DFT results

Rb2S4SeTe in P1; PBEsol; avg. NN distance (Te): 2.620 Å
F2HTl, (100) slab, film thickness ~9 Å, plane indexed on the ordered lattice, Br replacing the outermost F atoms; HSE06; electron affinity: 4.41 eV
TiPdGe (titanium palladium germanide) in P-6m2, neutral point defect Ti_Pd, 36-atom simulation cell; LDA; mean density of states in a window of roughly ±0.4 eV centred on EF: 0.727 states/eV per atom
Ge5Te6 in C2/m, neutral point defect H_i, 33-atom simulation cell; TM; mean density of states in a window of roughly ±0.4 eV centred on EF: 0.416 states/eV per atom
A15 Nb3Pb; PBEsol; mean atomic volume: 18.6 Å³/atom; vs expt.: volume = 18.96 Å³/atom (diffraction)
Ta3TiVC5 (tantalum titanium vanadium carbide) in I4mm, (110) slab, 8.7 Å thick layer; r2SCAN; mean density of states in a window of roughly ±0.2 eV centred on EF: 0.375 states/eV per atom
alumina in Pm, neutral point defect V_O (site 3 of 9), Al-rich environment, 30 atoms per supercell; PBEsol; formation enthalpy: 1.46 eV
HfZr3VN5 in I4mm, neutral N vacancy (next to 4 V and 2 Zr), 50-atom cell, from the pure elements; r2SCAN (remark: not the ground state); formation enthalpy: 3.12 eV
MgCdZn2Te4 in Pm, neutral Zn-on-Cd antisite, 32-atom cell, from the pure elements; HSE06 (remark: doubtful: it includes the strain energy of another functional's geometry); formation enthalpy: -0.09 eV
BaGa3 intermetallic in P63/mmc; r²SCAN+D3(BJ); mean density of states in a window of roughly ±0.2 eV centred on EF: 0.571 states/eV per atom
Sc2AlN3 (scandium aluminum nitride) in Pmmn, point defect Ga_Sc (site 2 of 2), 1 in every 16 substituted; r2SCAN; cell length a: 3.052 Å; length of lattice vector b: 4.408 Å; cell length c: 9.186 Å; average distance from the dopant site to its 6 nearest neighbors: 2.169 Å; relative change in volume per atom: -0.773 %
SrMgGe3 (strontium magnesium germanide) in Cmcm; LDA; mean density of states in a window of roughly ±0.2 eV centred on EF: 0.337 states/eV per atom
MnFe2Si (manganese iron silicide) in Fm-3m, point defect Co_Mn, 1 in every 8 substituted; PBEsol; cell length a: 5.512 Å; average distance from the dopant site to its 8 nearest neighbors: 2.393 Å; relative change in volume per atom: -0.395 %
Sc2Au3Ag intermetallic in P4mm, (110) slab, 9.9 Å thick layer; r²SCAN+SOC; workfunction: 4.18 eV
CFLaN2 in Cmcm; HSE06; calculated band gap Eg: 3.97 eV
indium arsenide in P42/mnm, (001) slab, 4.3 Å thick layer; HSE06; surface energy per unit area: 0.44 J/m2; vs expt.: InAs (F-43m): surface energy = 0.43 J/m² (single crystal, (110) face, indentation)
Cu2GeHgSSe3 in Cm; PBEsol; mean atomic volume: 21.9 Å³/atom
Co4GeRu4Si3 in Pm; PBEsol; mean atomic volume: 11.8 Å³/atom
Hg3SSe7Zn5 in Pm, neutral point defect S_i, 32-atom simulation cell; GW (G0W0 from PBEsol); calculated widest band gap in the vicinity of the Fermi level: 0.793 eV; calculated energy gap between occupied and unoccupied states: 0.793 eV
Ti3Nb2Al2 intermetallic in R-3m; PET-OMat-S (machine-learned potential); bulk modulus: 122 GPa
TiNbMo in P3m1, W substituting for Mo, 1 in 9; vdW-DF2; mean density of states in a window of roughly ±0.4 eV centred on EF: 1.174 states/eV per atom
Ru5Rh in R32, (10-10) surface, 8.1 Å film; r²SCAN+D3(BJ); mean density of states in a window of roughly ±0.2 eV centred on EF: 1.403 states/eV per atom
YLuO3 (yttrium lutetium oxide) in R-3, point defect Ti_Y, 1 in every 6 substituted; r2SCAN; cell length a: 5.667 Å; cell length c: 14.77 Å; average distance from the dopant site to its 6 nearest neighbors: 2.117 Å; relative change in volume per atom: -2.663 %
HfWO5 in Cc; B3PW91; calculated widest band gap in the vicinity of the Fermi level: 3.865 eV; calculated energy gap between occupied and unoccupied states: 3.865 eV
CsPbSe3 (cesium lead selenide) in P-1; PET-OMAD-S (machine-learned potential); bulk modulus: 12 GPa
C40 titanium disilicide, (11-20) slab, 6.2 Å thick layer; HISS; mean density of states in a window of roughly ±0.2 eV centred on EF: 0.389 states/eV per atom
SnGe4Si in I-4m2, (100) surface, 8.2 Å film, hydrogen-capped; LAK; calculated band gap Eg: 1.27 eV
Ta3WC3 (tantalum tungsten carbide) in R3m, (11-20) slab, 6.1 Å thick layer; vdW-DF-C09; workfunction: 3.89 eV
MgCdS2 (magnesium cadmium sulfide) in P-4m2; LDA (remark: doubtful: it includes the strain energy of another functional's geometry); enthalpy of mixing ΔH_mix from the F-43m end members CdS and MgS: -1.226 meV/atom
RhNi intermetallic in I41/amd, neutral point defect V_Ni, Rh-rich environment, 36 atoms per supercell; MACE-MPA-0 (machine-learned potential); formation enthalpy: 1.52 eV
VCdI4 (vanadium cadmium iodide) in C2/m; r²SCAN+D3(BJ); electron effective mass: 0.47 m_0
MgRuGa intermetallic in I4mm, (110) slab, 11.2 Å thick layer; MS1 (remark: doubtful: it includes the strain energy of another functional's geometry); surface energy per unit area: 1.62 J/m2